Computed values

DFT (r2SCAN) gives rutile GeO2 (space group P42/mnm) (+2% biaxial strain in the (110) plane) a lattice parameter a of 4.444 angstrom, a unit cell dimension c of 2.936 angstrom, a density ρ of 5.995 g/cc, a mean nearest-neighbor separation of 1.903 angstrom, a minimum first-shell distance around Ge of 1.896 angstrom and a largest Ge–ligand distance in the first coordination shell of 1.953 angstrom. Experimentally, unstrained GeO2 (rutile, P42/mnm) has a = 4.39, c = 2.86 Å. Experimentally, unstrained GeO2 (tetragonal, P42/mnm) has a density of 6.239 g/cm³ (298 K). hybrid DFT (HSE06) gives tetragonal MgS (magnesium sulfide) (space group P4<sub>2</sub>/mnm) an average volume per atom of 23.7 Å3/atom. In experiments on MgS (Fm-3m), the volume is 17.61 Å³/atom (diffraction). DFT-PBEsol gives MgZnTe2 (space group P-4m2) (+2.4% uniaxial strain along [001]) a lowest q = 0 optical phonon frequency ν<sub>opt</sub> (minus sign if imaginary) of 51.49 cm-1, an isotropic average of the lattice thermal conductivity tensor at 300 K of 10.48 W/mK, a phonon thermal conductivity perpendicular to the c-axis at 300 K of 11.12 W/mK, a lattice thermal conductivity parallel to c (300 K) of 9.200 W/mK and an average lattice thermal conductivity of the isotopically pure crystal at 300 K of 10.85 W/mK. DFT-PBEsol predicts that hexagonal SrRhSb (space group P6<sub>3</sub>/mmc) has a lowest q = 0 optical phonon frequency ν<sub>opt</sub> (minus sign if imaginary) of 56.63 cm-1. HSE12 predicts that monoclinic FeTaSe<sub>3</sub> (space group P2<sub>1</sub>/m) (remark: not the ground state) has a maximum site-projected spin moment of 3.296 μB. DFT (r2SCAN) gives orthorhombic Zr<sub>2</sub>ZnIn (space group Pmmm) a lattice parameter a of 3.131 angstrom, a length of lattice vector b of 4.133 angstrom, a unit cell dimension c of 6.236 angstrom, a density ρ of 7.462 g/cc and a mean nearest-neighbor separation of 3.001 angstrom. optPBE-vdW gives hexagonal Ti<sub>2</sub>Al (space group P-62m) a formation energy per atom of -0.25 eV/atom. DFT (r2SCAN) gives hexagonal CaAuB (space group P-6m2) (using the CaIrB cell parameters) (remark: doubtful) a Fermi velocity averaged over the Fermi surface of 6.067 10⁵ m/s.